DFT results

Within r2SCAN meta-GGA, Sr2ZrTiN4 (space group P4mm) (on the lattice of Ba2ZrTiN4) is found to have a minimum optical phonon frequency ω_min at the Γ point (imaginary modes negative) of 73.47 1/cm.
BiSBr (space group P21/m) was studied in rVV10 (remark: without LO-TO splitting), where its top zone-centre optical mode equals 247 1/cm. As measured, BiSBr (Pnma) has a highest zone-centre phonon of 287 cm⁻¹ (at room temperature, by Raman spectroscopy, on crystals).
MgAg₂GeS₄ (space group I4̄) was studied in r2SCAN meta-GGA (remark: without LO-TO splitting), where its top zone-centre optical mode equals 375 1/cm.
RaAlO6I (space group P312) was studied in HSE06+BSE, where its Eb (lowest direct exciton) equals 1.580 eV and its 589 nm refractive index with excitonic contributions included equals 1.841.
Within HSE12, SnGe₂ (tin germanide) (space group P3̄m1) (biaxial ε∥ = -1%, (0001) plane) is found to have a calculated energy gap of 0.00 eV.
Sc4YAlN6 (space group Amm2) was studied in DFT (PBEsol), where its mean atomic volume equals 11.4 Å³ per atom.
NaLi2BiBr6 (space group R-3) (+2.25% biaxial strain in the (0001) plane, other dimensions held) was studied in r²SCAN+SOC, where its energy relative to the unstrained structure equals 4.077 meV per atom and its avg. in-plane stress (+ = tension) equals 0.936 GPa.
Within r2SCAN meta-GGA, CaPtWO₆ (calcium platinum tungsten oxide) (space group P312) is found to have a static εr of 15.0.
Within DFT (PBEsol), Sr₃PbSe₄ (strontium lead selenide) (space group P4/mmm) (biaxial ε∥ = +0.5%, (001) plane) is found to have an energy relative to the unstrained structure of 0.560 meV per atom and an avg. in-plane stress (+ = tension) of 0.602 GPa.
WV₂S₆ (tungsten vanadium sulfide) (space group R3̄) was studied in r²SCAN+rVV10, where its mean atomic volume equals 17.5 Å³ per atom.
Ba4Y3LuO10 (space group Cm) was studied in HSE06 hybrid DFT, where its calculated minimum direct band gap equals 4.146 eV.
intermetallic Hf₂MnRu (space group Fm3̄m) (lattice fixed to that of Ta₂MnRu) was studied in r2SCAN meta-GGA, where its average DOS within approximately ±0.2 eV of the Fermi level equals 0.646 states/eV per atom, its mean magnitude of the group velocity on the Fermi surface equals 4.642 10⁵ m/s and its largest single-site spin moment (m_max) equals 0.372 μ_B.